3R-MoS2 (space group R3m) (at 4 GPa) was studied in r²SCAN+D3(BJ) (remark: without LO-TO splitting), where its highest optical phonon frequency at Γ equals 479 1/cm. Measurements on MoS2 (P63/mmc) at ambient pressure find a highest zone-centre phonon of 470 cm⁻¹ (300 K, infrared reflectivity). KTlSeS (space group Ima2) (+0.75% uniaxial strain along [010]) was studied in DFT (PBEsol) (remark: without LO-TO splitting), where its highest optical phonon frequency at Γ equals 268 1/cm. In2Al2NP3 (space group Pmm2, No. 25) (+1.5% axial strain in the [010] direction) was studied in PET-OMAD-S (machine-learned potential) (remark: without LO-TO splitting), where its highest optical phonon frequency at Γ equals 619 1/cm. Within HSE06 hybrid DFT, SrCa2PbTeSe3 (space group Pm, No. 6) (remark: without LO-TO splitting) is found to have a highest optical phonon frequency at Γ of 219 1/cm. CsSnH (space group Ama2, No. 40) (shear strain of +2.25% between the [010] and [100] directions) was studied in DFT (PBEsol) (remark: without LO-TO splitting), where its highest optical phonon frequency at Γ equals 1522 1/cm. Within vdW-DF3-opt1, CsCdP (space group P63/mmc) (remark: without LO-TO splitting) is found to have a highest optical phonon frequency at Γ of 266 1/cm. Within DFT (PBEsol), Ag2HgBr2I2 (space group P1, No. 1) ((010)-plane biaxial strain: -0.75%) (remark: without LO-TO splitting) is found to have a highest optical phonon frequency at Γ of 148 1/cm. CaSc2HfO6 (space group R-3, No. 148) was studied in MACE-MPA-0 (machine-learned potential) (remark: without LO-TO splitting), where its highest optical phonon frequency at Γ equals 608 1/cm.